DFT results

TbIr2Si2 [I4/mmm] by r²SCAN => volume per atom 16 Å³/atom [lab value: volume = 16.22 Å³/atom (diffraction)]
cubic perovskite BaMoO3 [Pm-3m] by r²SCAN => volume per atom 13 Å³/atom
Th2Co2Tl [#59] by r²SCAN+rVV10 => volume per atom 21 Å³/atom
beta-InGaO3 by r²SCAN+rVV10 => volume per atom 12 Å³/atom [lab value: InGaO3 (P63/mmc): volume = 11.42 Å³/atom (diffraction)]
LiBa2P [#194] by r²SCAN => volume per atom 37 Å³/atom
Zn3Te2I2 [#122] by r²SCAN+rVV10 => volume per atom 32 Å³/atom
B2 TiTc by PBE => volume per atom 15 Å³/atom [lab value: volume = 15.04 Å³/atom (diffraction)]
NaSr6N3I4 [R-3m] by r²SCAN+rVV10 => volume per atom 27 Å³/atom
SmPd2Si2 [I4/mmm] by r²SCAN => volume per atom 17 Å³/atom
lithium bismuthate [#148] by r²SCAN+rVV10 => volume per atom 12 Å³/atom
ZrPtAu [I4mm] by r²SCAN => volume per atom 18 Å³/atom
K2ThC6 [C2/c] by r²SCAN+rVV10 => volume per atom 20 Å³/atom
tetragonal barium molybdate by r²SCAN => volume per atom 17 Å³/atom [lab value: volume = 16.67 Å³/atom (298 K, diffraction)]
SrIrGa [P4/nmm] by r²SCAN => volume per atom 23 Å³/atom
BeGa2Br4 [#19] by r²SCAN+rVV10 => volume per atom 27 Å³/atom
Al4As2Se3 [#44] by r²SCAN+rVV10 => volume per atom 24 Å³/atom